Computed values

tau-MnAl [P4/mmm], (201) surface by r²SCAN → work function Φ 4.33 eV
defect chalcopyrite HgGa2S4 [I-4] by r²SCAN → average volume per atom 22.9 A^3/atom; vs experiment: volume = 22.21 Å³/atom (diffraction)
TlSmTe2 [R-3m] by r²SCANh (remark: 4f moments left out) → magnetization M 0.00 μ_B/atom
Cs2Zn3S4 [Ibam] by HSE06 → calculated band gap 3.99 eV
ZnSnAsP [I212121] by full matrix elements in PBEsol, on HSE06's bands → μ_n computed using full matrix elements 10000 cm²/Vs
Ca2AlNbO6 [P21/c] by r²SCAN → K_0 189 GPa
β-Si3N4 by r²SCAN → average volume per atom 10.4 A^3/atom; vs experiment: volume = 10.42 Å³/atom (diffraction)
ReAlGe [I4mm], (110) face by r²SCAN → specific surface energy 2.11 J m⁻²
Ba2La2Cu2Ti2O11 [P4/mmm] by r²SCAN → calculated band gap 0.46 eV
ScAlB3 [Cmcm] by r²SCAN, quasi-harmonic to first order → mean linear thermal expansion coefficient at 300 K from r2SCAN 7.4 ppm/°C, average linear thermal expansion coefficient from 300 to 1000 K calculated with r2SCAN 9.6 ppm/°C, r2SCAN-calculated mean Grüneisen constant at 300 K 1.44, α_V B_T (300 K, r²SCAN) 4.00 MPa/K
Ca3Ru4Ge4 [I-43m] by r²SCAN → average volume per atom 19.6 A^3/atom
Zr4CuAl [P-6m2], (11-21) face by r²SCAN → specific surface energy 1.81 J m⁻²
KAuSn [Pnma] by r²SCAN → enthalpy of formation -0.35 eV/atom
mullite-type Bi2Ga4O9 by r²SCAN → density 7.11 g/cm³, formation energy with respect to competing phases -20 meV per atom, cohesive energy per atom 4.57 eV/atom
SnSiO3 [P2/c] by HSE06 → calculated lowest direct bandgap 3.39 eV
AlTi2V2N3 [P63/mmc], wavelength: 633, thickness: 10 by GGA-PBEsol → CIE b* 2, C*_ab 6, planar-surface α_s 41 %, T_vis (daylight, 10 nm thick film) 13 %, width of the energy window where the principal components of Re ε differ in sign 0.00 eV, reflectance difference between polarizations at 633 nm 8 points